Simulation summary

[r²SCAN] dicalcium cuprate (Ca2CuO3) (No. 71): largest spin moment within a sphere = 0.48 μB; vs measured: ordered moment 0.09 μB (quasi one-dimensional corner-sharing Cu-O chain structure, single crystal, for Cu, zero-field muon spin relaxation)
[r²SCAN] HfFeCoSn (No. 216): largest spin moment within a sphere = 1.75 μB
[r²SCAN] Zr3Mn8In (P3m1): largest spin moment within a sphere = 3.47 μB
[r²SCAN] Co2RuIr2 (No. 164): largest spin moment within a sphere = 2.04 μB